BaS3 (Aea2), (100) surface, 10.3 Å film by DFT-HSE06 => calculated minimum direct energy gap 2.177 eV [expt.: BaS3 (P-421m): optical gap = 2.6 eV (give or take 0.1, at room temperature, from a Tauc plot of transmittance, on a polycrystalline film)]
3R-indium monoselenide by evGW0@r²SCAN => calculated minimum direct energy gap 1.447 eV [expt.: smallest direct gap = 1.35 eV (rhombohedral)]
tetragonal CsClF(110) surface (#139), 9.0 Å film by DFT-HSE06 => calculated minimum direct energy gap 4.943 eV
Li2InSbSe4 (I-4m2), (100) surface, 8.4 Å film by DFT (LDA) => calculated minimum direct energy gap 0.248 eV
tetragonal NaAg<sub>2</sub>AsO<sub>4</sub>(100) surface (#121), 4.9 Å film by DFT (LDA) => calculated minimum direct energy gap 0.931 eV
monoclinic ordered Ge<sub>0.8</sub>Si<sub>0.2</sub>(100) surface (#12), 5.7 Å film, hydrogen-capped by HSE06@PBE => calculated minimum direct energy gap 2.551 eV [expt.: Ge0.8Si0.2 (hexagonal (lonsdaleite, 2H) random alloy, P63/mmc): band gap = 0.57 eV (nanostructure, 4 K, photoluminescence)]
hexagonal MoTe<sub>2</sub> (molybdenum ditelluride) (#187) by HISS+SOC => calculated minimum direct energy gap 1.123 eV, reciprocal of the direction-averaged inverse hole effective mass 0.618 m0 [expt.: MoTe2 (P63/mmc): smallest direct gap = 1.06 eV (roughly, as the A exciton's energy, at an unstated temperature, by spectroscopic ellipsometry, on exfoliated multilayer flakes)]
orthorhombic BaCrO<sub>4</sub> (barium chromate) (#63), (100) face, 7.7 Å film by DFT-HSE06 => calculated minimum direct energy gap 4.423 eV [expt.: bulk BaCrO4 (Pnma): band gap = 2.63 eV (powder, UV-visible diffuse reflectance)]